rocksalt CNb (Fm-3m) | MS2 | average volume per atom: 11 Å³/atom; vs measured: volume 11.16 Å³/atom (diffraction)
Hg2STe (P3m1), -1% uniaxial strain along [0001] | PET-OMat-S (machine-learned potential) | average volume per atom: 32 Å³/atom